First-principles data

| compound | symmetry | system | method | result | measured |
|---|---|---|---|---|---|
| Hf3Nb2N5 | R-3m | at 3 GPa | DFT (LDA) | unit cell dimension a 3.117 Å; lattice constant c 38.20 Å; crystal density 12.27 g/cm³; average nearest-neighbor distance 2.195 Å; mean distance between the hafnium site and the 6 closest atoms 2.200 Å | - |
| GaAlSb2 | P3m1 | at 20 GPa | DFT (LDA) | unit cell dimension a 3.979 Å; lattice constant c 6.630 Å; crystal density 6.213 g/cm³; average nearest-neighbor distance 2.449 Å; mean distance between the antimony site and the 4 closest atoms 2.454 Å | - |
| hexagonal perovskite cesium magnesium chloride | - | +1% (0001) biaxial strain | DFT-PBE | unit cell dimension a 7.521 Å; lattice constant c 6.250 Å; crystal density 2.859 g/cm³; average nearest-neighbor distance 2.769 Å; shortest Mg nearest-neighbour distance 2.520 Å; longest Mg bond length in the first coordination shell 2.520 Å | unstrained CsMgCl3 (P63/mmc): a = 7.26, c = 6.18 Å (single crystal, single-crystal X-ray diffraction); unstrained CsMgCl3 (hexagonal, CsNiCl3 type, P63/mmc): density = 3.09 g/cm³ (single crystal, X-ray density) |
| aluminum tantalate (AlTaO₄) | No. 65 | - | DFT-PBE | unit cell dimension a 6.440 Å; lattice parameter b 6.589 Å; lattice constant c 3.004 Å; crystal density 7.084 g/cm³; average nearest-neighbor distance 1.961 Å | AlTaO4 (alumotantite, Pbcn): density = 7.47 g/cm³ |
| MnCoPdNi | Pmm2 | +2% biaxial strain in the (010) plane | DFT-PBEsol | unit cell dimension a 2.682 Å; lattice parameter b 3.475 Å; lattice constant c 5.303 Å; crystal density 9.374 g/cm³; average nearest-neighbor distance 2.475 Å; shortest Mn nearest-neighbour distance 2.432 Å | - |
| CaTi₂O₄ | No. 63 | -1.6% uniaxial deformation along [010] | DFT-PBE | unit cell dimension a 3.091 Å; lattice parameter b 9.654 Å; lattice constant c 10.18 Å; crystal density 4.371 g/cm³; average nearest-neighbor distance 2.058 Å; shortest Ti nearest-neighbour distance 1.980 Å | CaTi2O4 (Cmcm): a = 3.136, b = 9.727, c = 9.976 Å (diffraction, on the paper's own axes) |
| Ga2AsBi | P-4m2 | -2.25% biaxial strain in the (110) plane | DFT-PBE | unit cell dimension a 4.300 Å; lattice constant c 6.003 Å; crystal density 6.340 g/cm³; average nearest-neighbor distance 2.582 Å; shortest Bi nearest-neighbour distance 2.709 Å; longest Bi bond length in the first coordination shell 2.709 Å | - |
| TiTaAl₆ | No. 123 | - | DFT-PBEsol | unit cell dimension a 3.818 Å; lattice constant c 8.550 Å; crystal density 5.207 g/cm³; average nearest-neighbor distance 2.699 Å | - |
| AgZn₂GaO₄ | No. 10 | at 4 gigapascals | DFT-PBEsol | unit cell dimension a 5.342 Å; lattice parameter b 2.930 Å; lattice constant c 6.225 Å; crystal density 7.039 g/cm³; average nearest-neighbor distance 1.994 Å; shortest O nearest-neighbour distance 1.961 Å | - |
| pyrochlore lanthanum dititanate | - | - | DFT (r2SCAN) | unit cell dimension a 10.43 Å; crystal density 5.685 g/cm³; average nearest-neighbor distance 2.065 Å; shortest La nearest-neighbour distance 2.258 Å; longest La bond length in the first coordination shell 2.258 Å | La2Ti2O7 (P21): density = 5.6 g/cm³ |
| La₂FeAlO₆ | No. 225 | - | DFT (r2SCAN) | unit cell dimension a 7.706 Å; crystal density 6.627 g/cm³; average nearest-neighbor distance 2.056 Å; shortest O nearest-neighbour distance 1.876 Å; longest O bond length in the first coordination shell 1.977 Å | - |
| PbLaScO₄ | No. 107 | - | DFT-PBEsol | unit cell dimension a 3.914 Å; lattice constant c 13.29 Å; crystal density 7.420 g/cm³; average nearest-neighbor distance 2.132 Å; shortest Pb nearest-neighbour distance 2.151 Å; longest Pb bond length in the first coordination shell 2.151 Å | - |
| TaWMo₂S₈ | No. 25 | +1.2% uniaxial deformation along [100] | PBE+D3(BJ) | unit cell dimension a 3.229 Å; lattice parameter b 11.96 Å; lattice constant c 5.518 Å; crystal density 6.337 g/cm³; average nearest-neighbor distance 2.411 Å; shortest S nearest-neighbour distance 2.404 Å | - |
| Sr₂RuSnO₆ | No. 123 | - | DFT-PBE | unit cell dimension a 4.011 Å; lattice constant c 8.200 Å; crystal density 6.181 g/cm³; average nearest-neighbor distance 2.170 Å | - |
| InGaPAs | No. 160 | +1.5% (0001) biaxial strain | DFT-PBE | unit cell dimension a 4.203 Å; lattice constant c 20.13 Å; crystal density 4.697 g/cm³; average nearest-neighbor distance 2.474 Å; shortest P nearest-neighbour distance 2.385 Å; longest P bond length in the first coordination shell 2.578 Å | - |
| InAlO₃ | No. 160 | - | DFT-PBE | unit cell dimension a 3.276 Å; lattice constant c 18.15 Å; crystal density 5.603 g/cm³; average nearest-neighbor distance 1.957 Å; shortest Al nearest-neighbour distance 1.892 Å; longest Al bond length in the first coordination shell 1.912 Å | - |
| Sn₃Ge₃Se₃TeS₂ | No. 38 | at 1 gigapascals | DFT-PBEsol | unit cell dimension a 5.753 Å; lattice parameter b 5.734 Å; lattice constant c 17.15 Å; crystal density 5.885 g/cm³; average nearest-neighbor distance 2.725 Å; shortest Sn nearest-neighbour distance 2.655 Å | - |
| barium monosilicide (BaSi) | No. 63 | -1.5% (001) biaxial strain | DFT-PBEsol | unit cell dimension a 4.905 Å; lattice parameter b 11.78 Å; lattice constant c 4.117 Å; crystal density 4.617 g/cm³; average nearest-neighbor distance 2.912 Å; shortest Ba nearest-neighbour distance 3.354 Å | BaSi (Cmcm): a = 5.028, b = 11.929, c = 4.131 Å (diffraction, on the paper's own axes); unstrained BaSi (Cmcm): density = 4.433 g/cm³ (X-ray) |
| MoO3-II | P21/m | +0.5% uniaxial strain along [010] | rev-vdW-DF2 | unit cell dimension a 3.897 Å; lattice parameter b 3.721 Å; lattice constant c 7.238 Å; crystal density 4.682 g/cm³; average nearest-neighbor distance 1.771 Å; shortest Mo nearest-neighbour distance 1.684 Å | MoO3 (P21/m): a = 3.954, b = 3.687, c = 7.095 Å (on the paper's own axes); unstrained MoO3 (orthorhombic, Pnma): density = 4.69 g/cm³ |
| Co₅Cu₃ | No. 42 | -1% (010) biaxial strain | DFT-PBEsol | unit cell dimension a 4.878 Å; lattice parameter b 8.188 Å; lattice constant c 8.493 Å; crystal density 9.502 g/cm³; average nearest-neighbor distance 2.437 Å; shortest Cu nearest-neighbour distance 2.428 Å | - |
| Ge2Si | Cmcm | - | DFT-PBE | unit cell dimension a 3.994 Å; lattice parameter b 20.71 Å; lattice constant c 6.574 Å; crystal density 4.235 g/cm³; average nearest-neighbor distance 2.414 Å; minimum distance from Si to any other atom 2.384 Å | - |
| HfZr₂N₃ | No. 164 | +1.2% uniaxial deformation along [112̄0] | DFT (r2SCAN) | unit cell dimension a 3.226 Å; lattice constant c 15.79 Å; crystal density 9.335 g/cm³; average nearest-neighbor distance 2.261 Å; shortest Hf nearest-neighbour distance 2.232 Å; longest Hf bond length in the first coordination shell 2.255 Å | - |
| BaFCl | P4/nmm | +2.25% biaxial strain in the (001) plane | DFT-PBEsol | unit cell dimension a 4.438 Å; lattice constant c 6.977 Å; crystal density 4.634 g/cm³; average nearest-neighbor distance 2.799 Å; shortest Ba nearest-neighbour distance 2.632 Å; longest Ba bond length in the first coordination shell 2.632 Å | unstrained BaFCl (tetragonal, P4/nmm): density = 4.51 g/cm³ (291 K); unstrained BaFCl (PbFCl type, P4/nmm): a = 4.394 Å |
| cubic strontium zirconate | No. 221 | +3% (111) biaxial strain | DFT-PBE | unit cell dimension a 4.218 Å; crystal density 5.027 g/cm³; average nearest-neighbor distance 2.274 Å; shortest Sr nearest-neighbour distance 2.932 Å; longest Sr bond length in the first coordination shell 3.033 Å; out-of-plane strain normal to (111) -2.234 % | unstrained SrZrO3 (cubic perovskite, Pm-3m): a = 4.154 Å (high-temperature phase, stable above 1360 K); unstrained SrZrO3 (cubic, Pm-3m): density = 5.48 g/cm³ (theoretical (X-ray) density) |